DFT results

When low cristobalite (silicon dioxide) is calculated with DFT (PBE) (remark: without LO-TO splitting), the highest phonon wavenumber at q = 0 (without LO–TO splitting) is 1167 1/cm. As measured, SiO2 (P41212) has a highest zone-centre phonon of 1196 cm⁻¹ (powder, infrared spectroscopy). When beta-trisilicon tetranitride in P63/m, No. 176 (input structure in space group P63/m) is calculated with PET-OMat-S (machine-learned potential), the atomic volume is 10.6 Å^3/atom. Experimentally, it has a volume of 10.40 Å³/atom (295 K, diffraction). When orthorhombic AuAlZr2O6 (gold aluminum zirconium oxide) in Pmm2, No. 25 (pressure: 5 GPa) is calculated with DFT (PBEsol), the atomic volume is 12.7 Å^3/atom. We ran PW91 on tetragonal La3Ta2N3O4 in I-4m2, No. 119 and found that its calculated energy gap is 0.00 eV. We ran DFT (PBEsol) on monoclinic MgCd4O5 (magnesium cadmium oxide) in Cm, No. 8 (uniaxial ε_[010] = +2%, ε⊥ = 0) (remark: doubtful) and found that its strain energy is 2.602 meV per atom. We ran HSE06@PBE on monoclinic In2Ga3N5 (indium gallium nitride) in C2, No. 5 and found that its calculated energy gap is 1.74 eV. When In2Ga3N5 (alloy, P63mc) is measured, the band gap is 2.05 eV (film, optical transmission). When hexagonal Ba2Hf2P3Cl3 in P-6m2, No. 187 (-4.5% (0001) biaxial strain, out-of-plane dimension fixed) is calculated with PET-OMAD-S (machine-learned potential), the strain energy is 27.57 meV per atom and the mean in-plane normal stress in the tension-positive convention is -4.958 GPa. We ran DFT (PBEsol) on tetragonal Al2PN in P-4m2, No. 115 and found that its K0 is 119 GPa. We ran SevenNet-l3i5 (machine-learned potential) on orthorhombic IrPtSi2 (iridium platinum silicide) in Pmn21, No. 31 and found that its atomic volume is 15.0 Å^3/atom. We ran DFT (PBEsol) on orthorhombic BiSbSeTe2 in Imm2, No. 44 and found that its length of lattice vector a is 4.371 angstrom, its cell parameter along the b axis is 6.146 angstrom, its c-axis length is 22.13 angstrom, its crystal density is 7.429 g/cm^3 and its mean nearest-neighbour distance is 3.032 angstrom. We ran Stillinger-Weber (force field) on trigonal CdZn2S3 (cadmium zinc sulfide) in P3m1, No. 156 ((0001) biaxial strain, ε = +2.4%) and found that its strain energy is 11.58 meV per atom and its mean in-plane normal stress in the tension-positive convention is 3.580 GPa. We ran MEAM (force field) on orthorhombic MnFe2Ni3 intermetallic in Pmmm, No. 47 and found that its atomic volume is 11.6 Å^3/atom.